Calculated properties

## 4H-SiC
HISS results
calculated HISS band gap: 3.68 eV
calculated smallest vertical gap relative to the band gap E_g, both from HISS: 1.32 eV
experiment: band gap = 3.27 eV (4-layer polytype, optical)

## Ba2CaZrH2O4 (space group P4/mmm)
HISS results
calculated HISS band gap: 4.68 eV
calculated smallest vertical gap relative to the band gap E_g, both from HISS: 0.00 eV

## Tl2GeO3 (space group Cmc2_1)
HISS results
calculated HISS band gap: 3.71 eV
calculated smallest vertical gap relative to the band gap E_g, both from HISS: 0.29 eV

## B13N11 (space group C2/m)
HISS results
calculated HISS band gap: 2.01 eV
calculated smallest vertical gap relative to the band gap E_g, both from HISS: 0.00 eV

## ZnAl2O4 spinel
HISS results
calculated HISS band gap: 7.13 eV
calculated smallest vertical gap relative to the band gap E_g, both from HISS: 0.00 eV

## MgZn4O5 (space group I-4)
HISS results
calculated HISS band gap: 3.88 eV
calculated smallest vertical gap relative to the band gap E_g, both from HISS: 0.00 eV
experiment: Zn0.8Mg0.2O (alloy, wurtzite, P63mc): optical gap = 3.75 eV (film, 300 K, nominal composition, Mg fraction 0.1725 by EDX, Tauc plot of absorption)

## Li2ZnZrO4 (space group I-4m2)
HISS results
calculated HISS band gap: 4.67 eV
calculated smallest vertical gap relative to the band gap E_g, both from HISS: 1.22 eV

## Ba2LuZrHO5 (space group Pmma)
HISS results
calculated HISS band gap: 5.72 eV
calculated smallest vertical gap relative to the band gap E_g, both from HISS: 0.01 eV